Simulation summary

BN in P-6m2, sheet, 3 layers by DFT-LDA → cleavage energy 0.16 J/m2
BiSb3Te6 in Pm, #6, sheet, layer number N = 1 by PBE+D3(BJ) → electron affinity 4.22 eV
chalcopyrite As2BeSn in I-42d, #122, (110) surface plane, 4.0 Å thick by PBEsol+D3(BJ) (remark: doubtful: it includes the strain energy of another functional's geometry) → surface energy 0.95 J/m2
hafnium titanate in C2/m, #12 by MACE-MPA-0 (machine-learned potential) → volume 13.0 Å³/atom
SnGe7 in Pmm2, As substituting for Sn, 1 in 4 by MACE-MPA-0 (machine-learned potential) → substitution energy -0.06 eV
C5Mo6 in C2/m, #12 by MACE-MPA-0 (machine-learned potential) → bulk modulus 259 GPa
AlGaP2 in R3m, #160, (11-20) surface plane, 7.8 Å thick by PBE+D3(BJ) → ionization energy 5.61 eV
copper chromium disulfide in R3m, #160, (11-20) surface plane, 3.5 Å thick by DFT (PBE) → mean distance to the nearest neighbour 2.251 Å, distance between the film's outermost nuclei 2.127 Å, shortest distance between two atoms 2.236 Å
N6Ti5Zr in P-3m1, #164, neutral vacancy on the N sublattice (site 1 of 3), supercell of 48 atoms by DFT (PBEsol) → mean outward shift of the defect site's first shell of neighbours 0.053 Å, largest shift of a host atom 0.080 Å
MgO2Zn in P4/mmm, #123, neutral vacancy on the Zn sublattice, 32-atom supercell, elemental reference states by LAK (remark: doubtful: it includes the strain energy of another functional's geometry) → defect formation energy 4.25 eV
Co3PdSi8 in Cmmm, #65 by r2SCAN meta-GGA → density of states within about 0.4 eV of the Fermi level 0.244 states/eV per atom
B4ReTh in Cmmm, #65 by DFT (PBEsol) → computed band gap 0.00 eV
Al12Mo2NbTa in Pmmm, #47, neutral Al antisite on the Mo site, supercell of 32 atoms by DFT (PBEsol) → density of states within about 0.4 eV of the Fermi level 0.400 states/eV per atom
Al2GaInO6 in Cm, #8 by DFT (PBEsol) → volume 10.9 Å³/atom
Nb2S3Se in P-6m2, #187, neutral vacancy on the S sublattice (site 1 of 3), supercell of 36 atoms by optB88-vdW (remark: doubtful) → density of states within about 0.4 eV of the Fermi level 0.651 states/eV per atom
Cd3S2Te in Cmc2_1, #36 by PBE0@PBE → computed band gap 2.59 eV
wurtzite SiGe in P63mc by PET-OMAD-S (machine-learned potential) → elastic constant C44 40.47 GPa, Poisson's ratio (Hill average) 0.246, longitudinal speed of sound in a polycrystal 5.952 km/s, transverse speed of sound in a polycrystal 3.456 km/s, elastic Debye temperature 412.6 K
As2C2Te in P-3m1, #164, sheet, layer number N = 1 by PBE+D3(BJ) → density of states within about 0.2 eV of the Fermi level 0.249 states/eV per atom
rock-salt AgCl in Fm-3m, (110) surface, 9.6 Å film by HSE06@PBE → computed band gap 2.39 eV; vs experiment: bulk AgCl (Fm-3m): band gap 3.2 eV (298 K)
MgCd3O4 in Amm2 by PBE0@PBE → computed smallest direct gap 2.349 eV
PtSiTi in F-43m, #216, Ir substituting for Pt, site fraction 1/8 by DFT (PBE) (remark: doubtful: the moment doesn't fit the electron count, so bands are partly filled on this k-mesh) → net spin moment of the cell 0.698 μB, largest spin moment on one atom 0.078 μB
CHf3N2 in I4/mmm, #139, (110) surface plane, 11.4 Å thick by rev-vdW-DF2 → computed band gap 0.00 eV
Be4MnRu in P63mc, neutral Ru vacancy, 36-atom cell by DFT (PBE) → mean outward shift of the defect site's first shell of neighbours 0.012 Å, largest shift of a host atom 0.130 Å
rock-salt RbH in Fm-3m by DFT (PBEsol) → volume 26.0 Å³/atom; vs experiment: volume 27.35 Å³/atom (298 K, diffraction)
CoCu2Ti in Pmmm, #47, (110) surface plane, 8.7 Å thick by DFT (PBEsol) (remark: doubtful) → density of states within about 0.2 eV of the Fermi level 0.926 states/eV per atom, spin polarisation near the Fermi level -24.64 %, largest spin moment on one atom 0.967 μB
MoO6W in Pm, #6, sheet, layer number N = 1 by vdW-DF → energy of formation -2.13 eV/atom
hexagonal tantalum disilicide, (0001) surface plane, 8.7 Å thick by DFT (PBEsol) → mean distance to the nearest neighbour 2.577 Å, distance between the film's outermost nuclei 6.717 Å, shortest distance between two atoms 2.529 Å
Al2BiLuO6 in R3, #146 by DFT (PBE) → static permittivity 30.8
orthorhombic copper germanium selenide, (010) surface plane, 17.8 Å thick by r2SCAN meta-GGA → computed band gap 0.00 eV; vs experiment: bulk Cu2GeSe3 (Imm2): band gap 0.78 eV
potassium aluminum molybdate in P-3m1, #164 by HSE06@PBE → computed widest gap near the Fermi level 5.670 eV, computed gap between filled and empty levels 5.670 eV
Al3GaSe3Te in Cm, #8 by DFT-LDA (remark: doubtful) → mean electron mass 0.34 m_e
YTh in P4/mmm by r2SCAN meta-GGA → density of states within about 0.4 eV of the Fermi level 1.318 states/eV per atom, Young's modulus (Hill average) 74.21 GPa